First-principles data

C10H15N3S8 in P1; rVV10; lowest optical-branch frequency at the BZ center (negative for an imaginary mode): 39.06 cm-1
gadolinium cuprate in I4/mmm; LDA+U; calculated electronic band gap: 0.00 eV; vs observed: band gap = 1.41 eV (powder, diffuse reflectance)
SrSbAsO6 in P312; HSE; calculated electronic band gap: 5.02 eV
plutonium dodecaboride in Fm-3m, +2% uniaxial strain parallel to [001]; GGA-PBEsol; ρ$_{calc}$: 6.009 g/cc; average nearest-neighbor distance ⟨d$_{NN}$⟩: 1.785 Å; shortest bond length from B to its first coordination sphere: 1.703 Å; d$_{max}$ from B to its first coordination shell: 1.785 Å; average transverse strain: -0.362 %; vs observed: unstrained PuB12 (fcc, Fm-3m): density = 5.842 g/cm³
Mg2CdSnSe4 in Pmm2; GGA-PBEsol; volume: 22.5 Å³ per atom
InAl2As3 in Cm, Imm2 order; r²SCAN; median energy of optical transitions: 4.528 eV; energy per atom referenced to the Cc atomic arrangement: 1.299 meV per atom
1T-tin diselenide in P-3m1, +1.5% equibiaxial strain in (10-10); rev-vdW-DF2; volume: 26.9 Å³ per atom; vs observed: unstrained SnSe2 (P-3m1): volume = 25.64 Å³/atom (diffraction)
Zr$_4$GaSi in I422; PET-OMAD-S (machine-learned potential); volume: 19.3 Å³ per atom
Pd$_2$AsTe$_3$ in P-3m1; HSE; volume: 23.0 Å³ per atom
GeSnTe$_2$ in P4/mmm; GGA-PBEsol; volume: 28.3 Å³ per atom
6H-silicon carbide in P6$_3$mc; HSE (remark: doubtful: the result may have an error that comes from the set-up or the analysis); hole conductivity effective mass (directional harmonic mean): 0.586 m_e; vs observed: hole mass = 1 m_e (6H)
rock-salt LuBi in Fm-3m, -0.5% uniaxial strain along [001]; WC; DOS within ~0.2 eV of E$_F$: 0.152 states/eV per atom; Fermi velocity averaged over the Fermi surface: 7.597 10⁵ m/s; strain-induced change in total energy: 0.378 meV per atom; uniaxial tensile stress (negative in compression): -0.766 GPa